Simulation summary

formula  space group  system  theory  result  measured
alpha-B  R-3m  -2% biaxial strain in the (0001) plane  DFT (PBEsol)  strain normal to the (0001) plane 0.327 %  -
PbF2  Fm-3m  at 5 GPa  DFT (PBE)  volume 16.7 Å³/atom  PbF2 (Fm-3m) at ambient pressure: volume = 17.38 Å³/atom (diffraction)